DFT results

| Formula | Symmetry | Case | measured | Functional | Remark | Result |
|---|---|---|---|---|---|---|
| In5NP3As | Imm2 | - | - | GFN1-xTB (tight binding) | - | V/N 24.7 A^3/atom |
| AlIn4P5 | R3m | - | - | PBEsol | - | polycrystalline shear wave velocity 2.800 km s⁻¹; Debye temperature from elastic constants 320.9 K |
| Y4AsP2Te | Cmmm | - | - | PBEsol | - | V/N 23.9 A^3/atom |
| AuPdZr4 | I422 | - | - | BLYP | - | V/N 21.7 A^3/atom |
| Zn5STe4 | R3m | strained +1.12% in shear between [11-20] and [0001] | - | DD-r2SCANH | - | computed electronic band gap 1.68 eV |
| Pt2P3N | P21 | -4.5% uniaxial deformation along [010], cell otherwise fixed | - | r²SCAN | - | lowest ω_opt(Γ) (< 0 if imaginary) 120.6 cm-1 |
| Sc2TeSe | P-6m2 | - | - | r²SCAN | - | in-plane ρλ product 26.74 10⁻¹⁶ Ω m²; ρλ along the c-axis 18.64 10⁻¹⁶ Ω m²; relative energy E_rel (reference: P63/mmc structure) 65.86 meV/atom |
| ReCoGe | P63/mmc | - | - | r²SCAN | - | lowest ω_opt(Γ) (< 0 if imaginary) -47.20 cm-1 |
| InGaBAlP4 | Pm | - | - | LAK | - | computed min. direct gap 1.090 eV |
| AuSbF6 | R-3 | - | - | BLYP | - | lowest ω_opt(Γ) (< 0 if imaginary) 61.24 cm-1 |
| LiO8 | C2 | - | - | PBEsol | - | formation enthalpy -0.38 eV/atom |
| VSTe | P-6m2 | - | - | RPA@PBEsol | doubtful: it includes the strain energy of another functional's geometry | formation enthalpy -0.64 eV/atom |
| antiperovskite SnY3C | - | - | - | PBEsol | - | electronic density of states near the Fermi level (within about 0.2 eV) 0.426 states/eV per atom; Voigt–Reuss–Hill shear modulus 67.49 GPa; Young's modulus E in the Hill approximation 161.4 GPa; elastic constant C11 195.9 GPa; elastic constant C12 34.81 GPa; elastic constant C44 59.96 GPa |
| GaIn2Cd3As3S3 | Cm | - | - | MACE-MPA-0 (machine-learned potential) | - | V/N 27.1 A^3/atom |
| ZnCdPbMgTe4 | P2/m | - | - | LAK | doubtful: it includes the strain energy of another functional's geometry | formation enthalpy -0.39 eV/atom |
| YScN2 | Pmmm | - | - | LAK | - | computed electronic band gap 0.65 eV |
| WLuO4 | Cmmm | - | - | r²SCAN | - | bulk modulus K 207 GPa |
| BeHF | I212121 | (100) biaxial strain, ε∥ = -3%, ε⊥ = 0 | - | r²SCAN | - | lowest ω_opt(Γ) (< 0 if imaginary) 137.8 cm-1; mean high-frequency relative permittivity 2.132; orientationally averaged refractive index in the long-wavelength limit 1.460 |
| ZrTiGeSi3 | C2 | - | - | r²SCAN | - | bulk resistivity at room temperature 14.6 μΩ cm |
| 8H-silicon carbide | - | -1.5% [1-100] uniaxial strain | unstrained SiC (8-layer polytype, P63mc): volume 10.34 Å³/atom (diffraction) | GFN1-xTB (tight binding) | - | V/N 11.2 A^3/atom |
| NbZrAs | I4/mmm | - | - | PBEsol | - | elastic constant C33 315.8 GPa; elastic constant C44 67.19 GPa; Hill-averaged Poisson ratio 0.337 |
| TaTi2Ge | Fm-3m | - | - | MACE-MPA-0 (machine-learned potential) | - | bulk modulus K 191 GPa |
| Li2RbSb | R-3m | - | - | LDA | - | formation enthalpy -0.63 eV/atom |
| Mo3S4SeTe | Cm | at a pressure of 2 GPa | - | r2SCAN+D3(BJ) | - | lowest ω_opt(Γ) (< 0 if imaginary) 99.60 cm-1 |